First-principles data

| Formula | Space group | Case | Method | Result | lab value |
|---|---|---|---|---|---|
| Ge2SSe | R-3m | - | revPBE | lowest optical phonon at the zone centre (negative if imaginary) -102.2 cm⁻¹ | - |
| Pd2Si | Pnnm | at 10 GPa | r²SCAN | volume 14.1 Å³/atom | Pd2Si (P-62m) at ambient pressure: volume = 13.94 Å³/atom (diffraction) |
| K4CdP2 | R-3m | +0.8% uniaxial strain along [11-20] | SevenNet-l3i5 (machine-learned potential) | energy relative to the unstrained cell 0.168 meV/atom; uniaxial stress, positive in tension 0.182 GPa | - |
| Al3Cu2 | P-3m1 | +0.8% biaxial strain parallel to (0001) | GGA-PBE | density of states within about 0.2 eV of the Fermi level 0.278 states/eV per atom; energy relative to the unstrained cell 1.442 meV/atom; mean in-plane stress, positive in tension 1.858 GPa | - |